Experiment gives MgMo2O7 (P21/c) a volume of 15.68 Å³/atom (diffraction).
Q: What does r2SCAN give for magnesium dimolybdate (MgMo₂O₇) in Pa3̄?
A: The volume per atom is 18 Å3/atom.

Task: estimate the r2SCAN+rVV10 result for the (130) surface of V4Pd in I4/m.
Answer: surface energy σ 2.9 J m-2

Q: What does r2SCAN give for Al₁₂Mo(100) in Im3̄?
A: The electron work function is 4.1 eV.

Task: estimate the r2SCAN result for Ba₂S₅Y₂ in P2₁/m.
Answer: theoretical band gap 1.9 eV

Q: What does PBEsol+DMFT at 600 K with a fixed double counting give for C₃LiMn₄ in P4/mmm (double counting: fixed, bands: pbesol, kelvin: 600)?
A: The minimum of the magnetic-ion character at the VBM and at the CBM (DMFT, 0 if gapless or if the gap is set by a wide band) is 0.00 %.

Task: estimate the r2SCAN result for Co7Ge in Im-3m.
Answer: volume per atom 11 Å3/atom

Q: What does r2SCAN give for Ga₂GeMgO₆ in P1̄?
A: The calculated density is 5.25 g cm⁻³, the energy above the lowest-energy combination of other phases is 22 meV/atom and the cohesive energy is 5.03 eV per atom.

Task: estimate the PBEsol result for Hf₂LaO₂₄Sr₇V₆ in R3̄m.
Answer: calculated density 6.32 g cm⁻³, energy above the lowest-energy combination of other phases 43 meV/atom and density of states at the Fermi level 0.29 per eV per atom

Q: What does r2SCAN give for Co₂Rh in Pnma?
A: The G-modulus is 94 GPa and the Young's modulus (Y) is 248 GPa.

Task: estimate the r2SCAN result for Co₂PtW in I4̄m2.
Answer: maximum magnetic moment on an individual atom 1.67 μ_B, μ_0M 0.58 T, magnitude of the spin polarisation of the Fermi-level density of states 32 % and energy gain of the FM state over the most stable alternative spin configuration 8 meV per magnetic atom

Q: What does HSE06 give for Ba₂CaO₁₂SrV₂W₂ in R3̄?
A: The calculated density is 6.97 g cm⁻³.

Q: What does r2SCAN give for NNiTi₅ in P2₁/m?
A: The E_form is -0.7 eV per atom.

Task: estimate the r2SCAN+rVV10 result for Cd₃P₂S₂Sn in Pmc2₁.
Answer: magnetic moment per atom 0.0 μ_B/atom

Task: estimate the r2SCAN result for FeSi₃ in Cmmm (remark: the magnetic order is undecided).
Answer: maximum magnetic moment on an individual atom 0.48 μ_B, μ_0M 0.00 T, magnitude of the spin polarisation of the Fermi-level density of states 0.00 % and energy gain of the FM state over the most stable alternative spin configuration -3 meV per magnetic atom

When MgSiO3 (Pbca) is measured, the electronic permittivity is 2.69 (along b, 60 K, polarised infrared reflectance).
Task: estimate the r2SCAN result for magnesium metasilicate (MgSiO₃) in Cc.
Answer: high-frequency dielectric constant ε_∞ (r2SCAN) 2.35

Measurements on Li3PO4 (Pnma) find a density of 2.45 g/cm³ (orthorhombic (S1_2)).
Q: What does r2SCAN give for γ-lithium phosphate?
A: The calculated density is 2.46 g cm⁻³, the energy above the lowest-energy combination of other phases is -148 meV/atom and the cohesive energy is 5.02 eV per atom.

Q: What does r2SCAN give for B₂BeC₄ in Cm?
A: The magnetic moment per atom is 0.0 μ_B/atom.

Q: What does r2SCAN+U give for Cu8Cr4Ge7O24 in P-3m1?
A: The bulk modulus B is 178 GPa.

Q: What does r2SCAN give for Mn₄Si₃ in P2₁/c?
A: The maximum magnetic moment on an individual atom is 3.17 μ_B, the μ_0M is 1.36 T, the magnitude of the spin polarisation of the Fermi-level density of states is 15 % and the energy gain of the FM state over the most stable alternative spin configuration is 12 meV per magnetic atom.

Q: What does r2SCAN+U+rVV10 give for FeO₆Sb₂Sc in Pc?
A: The E_form is -2.1 eV per atom.

Task: estimate the r2SCAN result for C₇Re₁₀W₂(101̄7) in R3̄m.
Answer: electron work function 4.9 eV

Experimentally, Cr2N (P-31m) has a band gap of 0 eV (metallic, no gap).
Task: estimate the r2SCAN+DMFT at 600 K with a fixed double counting, paramagnetic result for dichromium nitride (Cr₂N) in P3̄1m (double counting: fixed, bands: r2scan, kelvin: 600).
Answer: paramagnetic DMFT band gap 0.0 eV, largest persistent on-site moment along one axis in the paramagnetic DMFT solution 0.68 μ_B and largest DMFT instantaneous on-site magnetic moment (z component) 2.14 μ_B

Q: What does r2SCAN give for GeIr₂O₆ in P2₁/c?
A: The volume per atom is 10 Å3/atom.

Q: What does r2SCAN+rVV10 give for Br₂Fe₂S in Ibam?
A: The volume per atom is 24 Å3/atom.